Task: estimate the SG4 result for a neutral Al antisite on the Ir site (AlIr) (11-fold site) in Ir₃Al₄ in R3̄m, No. 166 (calculated in a cell of 28 atoms).
Answer: density of states within about 0.4 eV of the Fermi energy 0.293 states/eV per atom

Q: What does AM05 give for NbWPtAl₃ in R3m, No. 160?
A: The computed band-gap energy is 0.0 eV.

Q: What does HSE give for a substitutional Zr impurity at the Nb site (ZrNb) (site 1 of 5) in Nb₁₄ZnSn in P4/mmm, No. 123 (site fraction 1/28)?
A: The density of states within about 0.4 eV of the Fermi energy is 0.860 states/eV per atom.

Q: What does BEEF-vdW give for YFeIn₅ in P4/mmm, No. 123?
A: The density of states within about 0.4 eV of the Fermi energy is 0.480 states/eV per atom and the max. atomic spin moment ms is 2.046 μ_B.

Q: What does r²SCAN give for PtI₃ in C2/c, No. 15?
A: The hole conductivity effective mass (directional harmonic mean) is 1.304 m_0.

Task: estimate the r²SCAN result for ScNiAlN in P4/nmm, No. 129.
Answer: mean atomic volume 13 Å³/atom

Task: estimate the r²SCAN result for a neutral Sb-site vacancy (VSb) (site 2 of 4) in In₅AsSb₄ in Cm, No. 8 (calculated in a cell of 30 atoms).
Answer: average outward displacement of the defect's nearest neighbors -0.280 Å and max. displacement of host atoms 0.945 Å

Q: What does vdW-DF3-opt1 give for the HgZn₂S₂Se(112̄0) surface in R3m, No. 160 (9.8 Å thick film)?
A: The computed band-gap energy is 1.1 eV.

Q: What does HSE give for a neutral vanadium antisite on the Ag site in Ag₃VSe₄ in P4̄3m, No. 215 (calculated in a cell of 32 atoms) (remark: doubtful: the run may have ended in a false, metastable or unconverged electronic or spin state)?
A: The computed maximum gap around the Fermi energy is 1.347 eV, the computed HOMO-LUMO gap is 1.347 eV, the total spin magnetic moment of the cell is 2 μ_B and the max. atomic spin moment ms is 1.038 μ_B.

Task: estimate the evGW0@PBEsol result for a neutral Sc antisite on the Y site (ScY) (site 2 of 2) in Y₃Sc₂InN₆ in P2/m, No. 10 (calculated in a cell of 24 atoms).
Answer: computed maximum gap around the Fermi energy 1.333 eV and computed HOMO-LUMO gap 1.333 eV

Task: estimate the GGA-PBEsol result for TaMoCo₅Al in Amm2, No. 38.
Answer: mean atomic volume 12 Å³/atom

Task: estimate the r²SCAN result for a neutral P-site vacancy (VP) (site 6 of 8) in In₂Ga₅AlP₈ in P3m1, No. 156 (48-atom simulation cell, with respect to the elemental phases).
Answer: ΔEf 3.5 eV

Task: estimate the HSE result for the Y₄AuAl₃(110) surface in P4/mmm, No. 123 (10.1 Å thick film).
Answer: work function Φ 3.4 eV

Q: What does r²SCAN give for S substituting for Se in Cs2Cd2OSe2 in C2/m (1 in 8)?
A: The cell parameter a is 13.39 Å, the lattice constant b is 4.363 Å, the lattice parameter c is 8.266 Å, the mean distance between the dopant and its 3 nearest neighbours is 2.622 Å and the volume change per atom is -0.817 %.

Task: estimate the MACE-MPA-0 (machine-learned potential) result for Nb₆CuAs₂ in P6̄2m, No. 189.
Answer: frequency of the highest optical mode at Γ in the computed cell 212.0 cm⁻¹

Task: estimate the PET-OMat-S (machine-learned potential) result for Ir₄SeO₇ in P1, No. 1 (dopants far apart).
Answer: E_int of the pair (< 0 for attraction) -0.684 eV

Task: estimate the GGA-PBEsol result for P substituting for O (2-fold site) in NaCdVO4 in Cmcm (1 in 16) (remark: doubtful: the result may have an error that comes from the set-up or the analysis).
Answer: max. atomic spin moment ms 0.421 μ_B

Task: estimate the LDA result for an ultrathin sheet of Nb₂Sn₃S₇Se₃ in Cm, No. 8 (2 layers thick) (remark: doubtful: the gap is so narrow that the bands may be crossed or inverted).
Answer: computed direct gap Eg,dir 0.251 eV

Q: What does r²SCAN give for a substitutional P impurity at the As site (PAs) in Y₂ScAs₂ in P4/mbm, No. 127 (site fraction 1/12)?
A: The cell parameter a is 7.536 Å, the lattice parameter c is 3.981 Å, the mean distance between the dopant and its 9 nearest neighbours is 2.968 Å and the volume change per atom is -0.564 %.

Task: estimate the r²SCAN0 result for a substitutional Cd impurity at the Hf site (CdHf) in m-HfO₂ (25% Cd substitution).
Answer: computed maximum gap around the Fermi energy 3.287 eV, total spin magnetic moment of the cell 2 μ_B and max. atomic spin moment ms 0.588 μ_B
Measurements on undoped HfO2 (P21/c) find a band gap of 5.9 eV.

Task: estimate the r²SCAN+SOC result for a substitutional S impurity at the As site (SAs) in LaAuAsH in P3m1, No. 156 (site fraction 1/8).
Answer: computed maximum gap around the Fermi energy 0.499 eV and computed HOMO-LUMO gap 0.000 eV

Task: estimate the r²SCAN+rVV10 result for a substitutional Bi impurity at the Mo site (BiMo) in TaWMo₂Se₈ in P6̄m2, No. 187 (site fraction 1/6).
Answer: substitution energy 4.4 eV

Task: estimate the HSE result for Hf2Zr7 in P-62m.
Answer: computed band-gap energy 0.0 eV

Q: What does HSE give for a neutral native Zr interstitial (Zrᵢ) in HfZrSnN in P6̄m2, No. 187 (32-atom simulation cell, with respect to the elemental phases) (remark: doubtful: it includes the strain energy of another functional's geometry)?
A: The ΔEf is 5.5 eV.